First-principles data

Titanium on the hafnium site (site 2 of 2) in Sr3CaHf4O12 (Pm) (substituted fraction x = 1/8) was studied in r2SCAN, where its lattice constant a equals 5.696 Å, its lattice constant b equals 8.079 Å, its lattice constant c equals 5.747 Å, its mean distance from the doped site to its 6 nearest neighbours equals 1.994 Å and its change in volume per atom equals -1.503 %.
As measured, V (Im-3m) has a = 3.039 Å (bcc, 298 K) and a density of 6110 kg/m³ (cubic, 298 K). V (Im-3m) was studied in r2SCAN, where its lattice constant a equals 2.983 Å, its density equals 6.371 g/cm³, its mean distance to the nearest neighbour equals 2.584 Å and its shortest distance between two atoms equals 2.584 Å.
Within r2SCAN, YCuW2O8 (P-1) is found to have a lattice constant a of 5.014 Å, a lattice constant b of 6.028 Å, a lattice constant c of 6.035 Å, a density of 6.953 g/cm³, a mean distance to the nearest neighbour of 1.871 Å and a mean distance from W to its 6 nearest neighbours of 1.962 Å.
In experiments on Sc6CoTe2 (P-62m), a = 7.718 Å (polycrystal, 295 K, powder X-ray diffraction). Sc6CoTe2 (P-62m) was studied in r2SCAN, where its lattice constant a equals 7.715 Å and its lattice constant c equals 3.768 Å.
Indium on the zirconium site in Zr4Co7Ge6 (Im-3m) (substituted fraction x = 1/8) was studied in r2SCAN, where its lattice constant a equals 7.832 Å, its mean distance from the doped site to its 12 nearest neighbours equals 2.795 Å and its change in volume per atom equals 0.249 %.
Within r2SCAN, Si substituting for Ga in Ba2Au6ZnGa (R-3m) (1 in 4) is found to have a lattice constant a of 6.859 Å, a lattice constant c of 17.84 Å, a mean distance from the doped site to its 6 nearest neighbours of 2.462 Å and a change in volume per atom of -0.644 %.
Phosphorus on the sulfur site (site 1 of 3) in a sheet of FeNb2S6 (substituted fraction x = 1/18) was studied in r2SCAN (remark: doubtful: the cell's symmetry or starting geometry may have kept it from a lower structure), where its lattice constant a equals 3.281 Å, its lattice constant b equals 17.77 Å, its height between the outermost atoms equals 3.611 Å, its mean distance from the doped site to its 3 nearest neighbours equals 2.464 Å and its change in area per atom equals -0.212 %.
YScPd (P31m) was studied in r2SCAN, where its lattice constant a equals 7.082 Å and its lattice constant c equals 4.776 Å.
In the lab, HfN (Fm-3m) shows a = 4.52 Å (fcc). rock-salt HfN (Fm-3m) was studied in PBEsol, where its lattice constant a equals 4.490 Å.
Lithium on the beryllium site (site 2 of 2) in BeP2 (C2/c) (substituted fraction x = 1/8) was studied in r2SCAN, where its lattice constant a equals 10.04 Å, its lattice constant b equals 10.05 Å, its lattice constant c equals 8.099 Å, its mean distance from the doped site to its 4 nearest neighbours equals 2.304 Å and its change in volume per atom equals 2.385 %.
Within r2SCAN, Ti5Ru4Ga (P4/mmm) is found to have a lattice constant a of 3.084 Å, a lattice constant c of 15.36 Å, a density of 8.106 g/cm³, a mean distance to the nearest neighbour of 2.651 Å and a shortest distance between two atoms of 2.627 Å.
Within PBEsol, a (100) film of CaAgCuSi2 (about 8 Å thick) is found to have a lattice constant a of 4.111 Å, a lattice constant b of 10.16 Å, a mean distance to the nearest neighbour of 2.507 Å and a height between the outermost atoms of 6.478 Å.
Within r2SCAN, Li14Mn2O9 (P-3) is found to have a lattice constant a of 5.794 Å, a lattice constant c of 7.980 Å, a density of 2.513 g/cm³, a mean distance to the nearest neighbour of 1.894 Å and a mean distance from Mn to its 4 nearest neighbours of 1.998 Å.
Within r2SCAN, Hf2MnCo3 (R-3m) is found to have a lattice constant a of 4.948 Å and a lattice constant c of 11.92 Å.
Within r2SCAN, bismuth on the tellurium site in Cu4TiTe4 (I-42m) (substituted fraction x = 1/16) is found to have a lattice constant a of 5.947 Å, a lattice constant c of 12.12 Å, a mean distance from the doped site to its 5 nearest neighbours of 2.669 Å and a change in volume per atom of 0.230 %.
Within HSE06, Li2AgAsS4 (I-42m) is found to have a lattice constant a of 5.672 Å, a lattice constant c of 10.44 Å, a density of 3.212 g/cm³, a mean distance to the nearest neighbour of 2.289 Å and a shortest distance between two atoms of 2.176 Å.